Simulation summary

At the RPBE level, orthorhombic Ti2N2ClBr [Pmm2, orthorhombic] (remark: doubtful) shows a hole mass (harmonic mean over directions) of 0.299 m_e.

According to PBEsol, an isolated sheet of W6PS5Se6 (middle dopant–dopant configuration) (remark: doubtful) has a work function of 5.09 eV.

At the revPBE level, a neutral Sc vacancy (site 1 of 2) in ScInN2 [P-3m1] (36-atom cell) shows a theoretical widest gap near the Fermi level of 1.287 eV and a theoretical gap between filled and empty levels of 0.000 eV.

According to PBE+D3, trigonal Ge3C [P3m1, trigonal] has a density of states within about 0.4 eV of the Fermi level of 0.204 states/eV per atom.

Experiment gives ZnF2 (P42/mnm) a = 4.7, c = 3.13 Å (rutile) and a density of 4.84 g/cm³ (tetragonal). According to r²SCAN, tetragonal ZnF2 has a lattice constant a of 4.704 Å, a lattice constant c of 3.127 Å, a density of 4.963 g/cm³, a mean distance to the nearest neighbour of 2.017 Å and a mean distance from Zn to its 6 nearest neighbours of 2.032 Å.

According to PBEsol, an isolated sheet of W2MoReSe8 has a mean distance to the nearest neighbour of 2.513 Å, a height between the outermost atoms of 3.355 Å, a lattice constant a of 3.286 Å, a lattice constant b of 11.26 Å and a mean distance from Se to its 3 nearest neighbours of 2.518 Å.

At the LDA level, the (001) surface plane of monoclinic FeCo2Pd2 [C2/m, monoclinic] (10.4 Å thick layer) shows a net magnetic moment of 1.41 μB/atom.

According to LDA, tetragonal HfZrGe2O8 [I-4, tetragonal] (remark: doubtful: it includes the strain energy of another functional's geometry) has a formation energy of -2.97 eV/atom.

At the PBE level, the (11-20) surface of Ga2Al2As3Sb [R3m] (4.2 Å film) shows a theoretical smallest direct gap of 1.726 eV.

At the PBE level, neutral aluminum on the silicon site (Al_Si) in trigonal SiAl2 [P-3m1, trigonal] (27-atom cell, Al-rich growth conditions) shows a formation energy of -0.11 eV.

According to PET-MAD-S 1.6 (machine-learned potential), TiMoN [I41md] has a volume of 12.1 Å³/atom.

According to r²SCAN, an aluminum-for-iridium substitution (Al_Ir) in honeycomb Na2IrO3 (25% Al-doped) has a largest spin moment on one atom of 0.838 μB.

At the r²SCAN level, a neutral H interstitial in MgCd2STe2 [I-4m2] (30-atom cell, from the pure elements) (remark: doubtful: it includes the strain energy of another functional's geometry) shows a formation energy of 1.69 eV.

According to HSE06, a neutral gallium vacancy (V_Ga) (site 3 of 3) in monoclinic In4Ga3AlN8 [Cm, monoclinic] (32-atom supercell) has a net spin moment of the cell of 3 μB and a largest spin moment on one atom of 0.640 μB.

When GaN (F-43m) is measured, the band gap is 3.3 eV (cubic). According to WC, cubic GaN has a theoretical widest gap near the Fermi level of 1.621 eV and a theoretical gap between filled and empty levels of 1.621 eV.

At the PBE level, the (110) surface of NbW2CrP2 [P4mm] (6.8 Å film) (remark: doubtful) shows a work function of 4.64 eV.

According to PBE, a neutral carbon vacancy (V_C) (next to 4 Si) in trigonal SnSiC2 [P3m1, trigonal] (relative to the pure elements, supercell of 32 atoms) (remark: doubtful: it includes the strain energy of another functional's geometry) has a formation energy of 2.88 eV.

At the LDA level, the (110) surface of Ca3BN3 [P4/mmm] (10.1 Å film) shows an ionization energy of 3.14 eV.

According to PBE, the (11-20) surface plane of trigonal MnFeNi [P3m1, trigonal] (3.6 Å thick layer) (remark: doubtful: it includes the strain energy of another functional's geometry) has a surface energy of 2.80 J/m2.

At the PBEsol level, the (110) surface plane of orthorhombic CoPd2Ni [Pmm2, orthorhombic] (8.5 Å thick layer) shows a net magnetic moment of 0.83 μB/atom.

At the PBEsol level, neutral cadmium on the lead site (Cd_Pb) (site 1 of 4) in monoclinic Pb4CdSTe4 [Cm, monoclinic] (relative to the pure elements, supercell of 30 atoms) shows a formation energy of 0.32 eV.

At the LDA level, the (101) surface plane of tetragonal TiBrCl [P4/nmm, tetragonal] (10.8 Å thick layer) shows a theoretical band gap of 0.27 eV.

At the LDA level, orthorhombic Nb3VO8 [Immm, orthorhombic] shows a density of states within about 0.4 eV of the Fermi level of 0.517 states/eV per atom, a spin polarisation near the Fermi level of 17.38 % and a largest spin moment on one atom of 1.389 μB.

Measurements on CdTe (F-43m) find a volume of 34.01 Å³/atom (diffraction). According to PET-OMAD-S+D3(BJ) (machine-learned potential), hexagonal CdTe has a volume of 33.0 Å³/atom.